Crystal & Symmetry & Case & Method & Remark & Result & observed \\
\hline
Be4Mg2SeTe5 & Cm & at 2 GPa & BEEF-vdW & - & theoretical minimum vertical band gap 2.304 eV & - \\
Sn$_4$Se$_3$SC$_4$N$_4$F$_4$ & Pm, #6 & +1.5% equibiaxial strain in (001) & B3PW91 & - & theoretical minimum vertical band gap 4.002 eV & - \\
alpha-CsPbBr$_3$ & - & - & GW (G0W0 from LDA) & - & theoretical minimum vertical band gap 2.645 eV & - \\
Rb$_4$Te$_3$Se & Pm, #6 & +1.5% equibiaxial strain in (001) & DFT-HSE06 & - & theoretical minimum vertical band gap 1.845 eV; hole effective mass m$_h$* harmonically averaged over directions 0.707 m_0; strain energy per atom 0.868 meV/atom; average in-plane stress (tensile positive) 0.267 GPa & - \\
Se & C222$_1$, #20 & -1% axial strain in the [010] direction & GW (G0W0 from r2SCAN) & - & theoretical minimum vertical band gap 2.124 eV & unstrained Se (P3221): smallest direct gap = 1.95 eV (at an unstated temperature) \\
Nb2SbO7F & Cmmm & +3% biaxial strain in the (001) plane & DFT-HSE06 & - & theoretical minimum vertical band gap 3.197 eV; strain energy per atom 34.55 meV/atom; average in-plane stress (tensile positive) 14.68 GPa & - \\
MgHfN$_2$ & P3m1, #156 & -1.5% equibiaxial strain in (11$\bar{2}$0) & r2SCANh & - & theoretical minimum vertical band gap 4.421 eV & - \\
LiCu$_3$ZrTe$_4$ & P$\bar{4}$3m, #215 & - & r2SCAN-L & - & theoretical minimum vertical band gap 1.909 eV & - \\
BaSnO$_3$ & R$\bar{3}$, #148 & at p = 20 GPa & DFT (LDA) & - & theoretical minimum vertical band gap 3.587 eV & BaSnO3 (cubic perovskite, Pm-3m) at ambient pressure: smallest direct gap = 3.57 eV (single crystal, 300 K, STEM-EELS) \\
La$_2$TaNbO$_8$ & C2, #5 & -1.6% equibiaxial strain in (100) & TASK & - & theoretical minimum vertical band gap 4.989 eV & - \\
RuAg$_2$O$_2$F$_4$ & C2/m, #12 & - & DFT-HSE06 & - & theoretical minimum vertical band gap 2.034 eV; median energy of optical excitations 3.305 eV & - \\
Hf$_3$Fe$_4$Sn & R$\bar{3}$m, #166 & fixed Hf$_3$Fe$_4$Al cell & DFT-PBEsol & doubtful: the gap is so narrow that the bands may be crossed or inverted & theoretical minimum vertical band gap 0.060 eV & - \\
C$_3$H$_4$I$_2$O$_2$ & P2$_1$/c, #14 & at p = 1.5 GPa & r2SCAN+D3(BJ)-ATM & - & theoretical minimum vertical band gap 2.852 eV & - \\
CuAlS2 & Pmn21 & - & SG4 & - & theoretical minimum vertical band gap 0.397 eV & CuAlS2 (chalcopyrite, I-42d): band gap = 3.49 eV \\
MgZn3STe3 & Amm2 & +2% uniaxial strain along [100] & evGW0@r2SCAN & - & theoretical minimum vertical band gap 1.784 eV & - \\
CGa4F6O & R3m & at 1 GPa & vdW-DF3-opt2 & - & theoretical minimum vertical band gap 2.844 eV & - \\
C$_2$I$_6$Se & P2$_1$/m, #11 & at p = 3 GPa & HSE06+D3(BJ) & - & theoretical minimum vertical band gap 0.559 eV & - \\
orthorhombic Bi$_2$Se$_3$ & Pnma, #62 & +0.75% equibiaxial strain in (001) & M06-HF & - & theoretical minimum vertical band gap 5.943 eV & unstrained Bi2Se3 (tetradymite, R-3m): band gap = 0.27 eV (298 K) \\
RuAl2 & Fddd & +2% biaxial strain in the (001) plane, other dimensions held & HSE12 & - & theoretical minimum vertical band gap 1.829 eV & - \\
Zn$_8$S$_6$TeSe & Pm, #6 & - & TASK & - & theoretical minimum vertical band gap 2.187 eV & - \\
Cd$_3$Zn$_4$SSe$_6$ & Cm, #8 & +0.75% axial strain in the [010] direction & DFT-HSE06 & - & theoretical minimum vertical band gap 1.933 eV; strain energy per atom 0.233 meV/atom; longitudinal stress in uniaxial tension (+) or compression (−) 0.471 GPa & - \\
Sn$_2$HfF$_8$ & C2/m, #12 & - & GW (G0W0 from HSE06) & - & theoretical minimum vertical band gap 6.970 eV & - \\
K$_2$FeO$_2$F$_4$ & C2/m, #12 & - & DFT-HSE06 & - & theoretical minimum vertical band gap 2.751 eV & - \\
NaAg3TiTe4 & P-43m & - & PBEsol+SOC & - & theoretical minimum vertical band gap 1.300 eV & - \\
Sr$_3$Bi$_2$S$_4$Te$_2$ & R$\bar{3}$m, #166 & - & DD-RSH-CAM+SOC & - & theoretical minimum vertical band gap 0.815 eV & - \\
C$_6$H$_6$N$_2$O$_4$S & Cc, #9 & - & HSE06+D3 & - & theoretical minimum vertical band gap 3.929 eV & - \\
CdGa$_2$SiO$_6$ & R3, #146 & - & DFT-r2SCAN & - & theoretical minimum vertical band gap 2.932 eV & - \\
Mg$_2$Hg$_3$Zn$_2$S$_7$ & R3m, #160 & - & DFT-HSE06 & - & theoretical minimum vertical band gap 1.496 eV & - \\
CdGa$_4$P$_4$S & R3m, #160 & - & BEEF-vdW & - & theoretical minimum vertical band gap 1.510 eV & - \\
LaAsS$_4$ & I4$_1$/a, #88 & - & PBEsol0 & - & theoretical minimum vertical band gap 2.219 eV & - \\
Sc$_2$Hf$_2$O$_7$ & Fd$\bar{3}$m, #227 & - & r2SCAN0 & - & theoretical minimum vertical band gap 4.979 eV & - \\
BeAg2GeO4 & I-4 & - & DFT-HSE06 & - & theoretical minimum vertical band gap 2.519 eV; hole effective mass m$_h$* harmonically averaged over directions 2.541 m_0 & - \\